SnGe4STe4 in R3m (+1.5% uniaxial strain along [11-20]) was studied in rev-vdW-DF2, where its average transverse strain equals -0.472 %. Within DFT (PBEsol), CHfW in P3m1 is found to have an E_f of -0.47 eV/atom. Within r2SCAN meta-GGA, Ge3Sn in P3m1 is found to have an atomic volume of 25.8 Å^3/atom. CuFePt2 in Pmmm (uniaxial strain ε = +1% along [010]) was studied in DFT (PBEsol), where its atomic volume equals 13.5 Å^3/atom. Ge2TiZr in P-6m2 was studied in r2SCAN meta-GGA (remark: doubtful: it includes the strain energy of another functional's geometry), where its E_f equals -0.69 eV/atom. Within PET-MAD-S 1.6 (machine-learned potential), N2SiZn in P3m1 is found to have an atomic volume of 10.4 Å^3/atom. Co4Ge7Hf4 in I4/mmm ((001) biaxial strain, ε = +0.5%) was studied in DFT (PBE), where its unit-cell edge length a equals 13.27 angstrom, its cell length c equals 5.195 angstrom, its volumetric mass density equals 10.59 g/cc, its average distance from each atom to its closest neighbor equals 2.542 angstrom, its shortest Ge–X distance (X in the first shell) equals 2.439 angstrom and its largest Ge–ligand distance in the first coordination shell equals 3.142 angstrom. V2TaNbO8 in C222 was studied in SevenNet-0 (machine-learned potential), where its compression modulus equals 151 GPa. Within SevenNet-l3i5 (machine-learned potential), ZnO in P42/mnm (+2% uniaxial strain along [001]) (remark: without LO-TO splitting) is found to have a highest optical phonon frequency at Γ of 531 cm-1. Experimentally, ZnO (P63mc) has a highest zone-centre phonon of 552 cm⁻¹ (the silent B1 mode, at 10 K, by inelastic neutron scattering, on a single crystal). As6B5Ga in Pmm2 (uniaxial strain ε = -3% along [001]) was studied in MACE-MPA-0 (machine-learned potential), where its E_strain equals 5.000 meV/atom and its σ_uniaxial (tensile > 0) equals -3.436 GPa. Within DFT (PBEsol), Ge5Si4Sn in I-4 is found to have an atomic volume of 22.6 Å^3/atom. high quartz (O2Si) ((10-10) biaxial strain, ε = +1.5%) was studied in non-SCC DFTB (tight binding), where its E_strain equals 3.934 meV/atom and its mean biaxial stress (tension positive) equals 3.223 GPa. AlInSb2 in R3m (applied [1-100]–[0001] shear of +2.25%) was studied in HSE06@PBE, where its calculated lowest direct bandgap equals 0.747 eV. Si4TaTi2V in Pmm2 ((001) biaxial strain, ε = +0.5%) was studied in DFT (PBE), where its density of states within about 0.2 eV of the Fermi energy equals 0.520 states/eV per atom. LaFePS in P4/nmm was studied in DFT (PBEsol), where its atomic volume equals 17.7 Å^3/atom. Within DFT (PBE), AuF4Na in I4/mcm ((110) biaxial strain, ε = -1%) (remark: doubtful) is found to have a harmonic mean of the directional hole effective masses of 2.376 mₑ. Within DFT (PBE), an atomically thin sheet of Nb3S8Sn is found to have a work function φ of 5.59 eV. Within PBE0, Cr2LaO6Y in R3 (at a pressure of 5 GPa) is found to have a calculated energy band gap of 5.23 eV. Within PET-OMat-S (machine-learned potential), Pb11Si in P1 is found to have a Voigt–Reuss–Hill shear modulus of 8.21 GPa and a VRH-averaged elastic modulus E of 22.92 GPa. Within DFT (PBE), O4TiZr in I-4m2 (uniaxial strain ε = -1.5% along [001]) (remark: without LO-TO splitting) is found to have a highest optical phonon frequency at Γ of 632 cm-1. Experiment gives unstrained O4TiZr (alloy, Pbcn) a highest zone-centre phonon of 799 cm⁻¹ (Raman spectroscopy). Cd2STe in P4/mmm was studied in MACE-MPA-0 (machine-learned potential) (remark: without LO-TO splitting), where its highest optical phonon frequency at Γ equals 151 cm-1. FeCoB in Ima2 was studied in r2SCAN meta-GGA, where its density of states within about 0.2 eV of the Fermi energy equals 0.481 states/eV per atom, its spin polarisation of the electronic states near the Fermi level equals -53.88 % and its highest spin moment of any atom equals 2.479 μ_B. Within r2SCAN meta-GGA, LaO6Pb2Ta in Pmm2 is found to have a calculated energy band gap of 2.18 eV. AlGaP2Pt10 in Pmmm (uniaxial strain ε = +1.5% along [100]) was studied in DFT (PBEsol), where its largest P–ligand distance in the first coordination shell equals 2.451 angstrom and its average transverse strain equals -0.572 %. In2PSb in P4/mmm was studied in DFT (PBEsol), where its E_f equals 0.09 eV/atom. BaCa2OPb in P4/mmm was studied in DFT (PBEsol) (remark: without LO-TO splitting), where its highest optical phonon frequency at Γ equals 302 cm-1. Within SCAN, ScVZn2 in P4/mmm (ferromagnetic) is found to have a density of states within about 0.4 eV of the Fermi energy of 0.567 states/eV per atom, a spin polarisation of the electronic states near the Fermi level of -14.94 % and a highest spin moment of any atom of 2.031 μ_B. Ge3Pd4Si in I4mm was studied in r2SCAN meta-GGA, where its density of states within about 0.2 eV of the Fermi energy equals 0.242 states/eV per atom. As3Ga5InP3 in Pm (uniaxial strain ε = -1.5% along [100]) was studied in GFN1-xTB (tight binding), where its E_strain equals 1.326 meV/atom and its σ_uniaxial (tensile > 0) equals -1.249 GPa. Within DFT-LDA, AsIn4PSb2 in I-4 is found to have an atomic volume of 29.7 Å^3/atom. Within DFT (PBE), Ge4Si3Sn in Amm2 ((010) biaxial strain, ε = -1%) is found to have a unit-cell edge length a of 4.023 angstrom, a unit-cell parameter b of 8.187 angstrom, a cell length c of 11.40 angstrom, a volumetric mass density of 4.364 g/cc, an average distance from each atom to its closest neighbor of 2.443 angstrom and a shortest Ge–X distance (X in the first shell) of 2.398 angstrom. InN3ScY in C2/m was studied in MS2 (remark: doubtful: it includes the strain energy of another functional's geometry), where its E_f equals -1.21 eV/atom.